Be2Mg2ZnO5 (Imm2); DFT-PBEsol; E_form -2.42 eV per atom
Ga3PAs2 (#156), neutral point defect V_{Ga} (next to 1 As and 3 P), under +0.5% of biaxial strain in the (0001) plane ({111} on the underlying cubic axes), 24-atom cell, from the pure elements; DFT-PBEsol (remark: doubtful: it includes the strain energy of another functional's geometry); defect formation energy 3.87 eV
2H-SiC (#186), point defect P_{C}, 1 in 24; DFT-PBEsol; ΔE_sub 2.89 eV
orthorhombic NiGe(010), 5.1 Å film; DFT-PBEsol; density of states within about 0.4 eV of the Fermi energy 0.548 states/eV per atom
SnGe3Si2N8 (#6), neutral point defect V_{Ge} (site 2 of 3), 28-atom cell; PW91 (remark: doubtful: the moment doesn't fit the electron count, so bands are partly filled on this k-mesh); net magnetic moment of the simulation cell (spin only) 3.501 μB; largest on-site spin moment 0.728 μB
Zn2Sn3O8 (#186), point defect Al_{Zn} (4-fold site), 1 in 4; DFT-PBEsol; calculated largest energy gap near the Fermi level 1.107 eV; calculated E_LUMO − E_HOMO 0.000 eV
Sn2PbSi (#11); PET-MAD-S 1.6 (machine-learned potential); E_form 0.19 eV per atom
BaTiO3 (#20), neutral point defect Ti_{Ba} (site 1 of 2), 30-atom cell; LDA+U; net magnetic moment of the simulation cell (spin only) 2 μB; largest on-site spin moment 0.940 μB
RbSO2F(001) (#11), 13.6 Å film; PBE+D3(BJ); IP 6.28 eV
A-La2O3, neutral point defect V_{O} (4-fold site), 30-atom cell, O-rich; MACE-MPA-0 (machine-learned potential); defect formation energy 6.01 eV
GaAl2N3 (P3m1), (11-20) surface, 6.2 Å film; DFT-PBEsol; surface energy 2.24 J/m2
Ga2AuBi3(11-20) (#191), 5.4 Å film; DFT-PBEsol; surface energy 0.36 J/m2
Ag; DFT-PBEsol; unit-cell edge length a 4.052 Å [lab value: a = 4.09 Å (fcc)]
WMoS4 (Cm), sheet, 2 layers; PET-OMAD-S+D3(BJ) (machine-learned potential); cleaving energy 0.94 J/m2
Ca2InN (Cmcm); DFT-PBE; E_form -0.69 eV per atom
CaMg3 (Fm-3m), Zn substituting for Mg (next to 8 Mg), 1 in 24; DFT-PBEsol; ΔE_sub 0.25 eV
BiTeI (#186), sheet, 1 layer; PBE+D3(BJ); harmonic mean of the directional hole effective masses 0.743 m₀
MgZn4S5 (Imm2), (100) surface, 5.7 Å film; HSE06@PBE; IP 6.85 eV
Zn3Ge (#139); DFT-PBE; E_form 0.12 eV per atom
Cs2TeI6 (Fm-3m), (111) surface, 13.4 Å film; HSE06@PBE; calculated E_gap 1.98 eV [lab value: bulk Cs2TeI6 (Fm-3m): optical gap 1.59 eV (approximate, UV-visible diffuse reflectance)]
L10 CoNi(110) (#123), 5.1 Å film; DFT-PBEsol; density of states within about 0.2 eV of the Fermi energy 1.560 states/eV per atom; near-EF spin polarization -78.89 %; largest on-site spin moment 1.925 μB
TiAlO3 (R-3); DFT (r2SCAN); density of states within about 0.4 eV of the Fermi energy 0.301 states/eV per atom; near-EF spin polarization 99.23 %; largest on-site spin moment 0.673 μB
alpha-quartz GeO2 (#152); MACE-MPA-0 (machine-learned potential); average volume per atom 14.4 Å^3/atom [lab value: volume 13.53 Å³/atom (diffraction)]
PAsO4 (Pnma), sheet, 2 layers; r²SCAN+D3(BJ); cleaving energy 1.02 J/m2
ordered Sn1.5Ge1.5N4 (#166), neutral point defect V_{Ge} (6-fold site), 28-atom cell; DFT-PBEsol; mean outward displacement of first-shell atoms from the defect site 0.117 Å; maximum host-atom displacement 0.119 Å
Sc3B5AsP7 (#6); PET-OMat-S (machine-learned potential); average volume per atom 15.7 Å^3/atom
wurtzite CdTe(10-10) (#186), 11.9 Å film; PBE+D3(BJ); calculated minimum direct band gap 1.293 eV [lab value: CdTe (P63mc): band gap 1.47 eV (film, UV-Vis absorption)]
GaAlNAs (P3m1), neutral H interstitial, 36-atom cell; r²SCAN+SOC; density of states within about 0.4 eV of the Fermi energy 0.116 states/eV per atom
ordered Ge0.5Si0.5O2 (#4), point defect N_{O} (site 1 of 4), 1 in 16; DFT-PBEsol; calculated largest energy gap near the Fermi level 2.471 eV; calculated E_LUMO − E_HOMO 0.950 eV
BiSb3Se2Te4, neutral point defect V_{Se} (next to 2 Bi and 4 Sb) in a sheet, 20-atom cell; DFT-PBE; IP 4.46 eV
willemite-II Si3N4 (I-43d), neutral Si vacancy, 28-atom cell; DFT-PBE (remark: doubtful); largest on-site spin moment 0.235 μB
Tl2SbBi (#123), point defect Se_{Bi}, 1 in 8; DFT-PBEsol; density of states within about 0.4 eV of the Fermi energy 0.523 states/eV per atom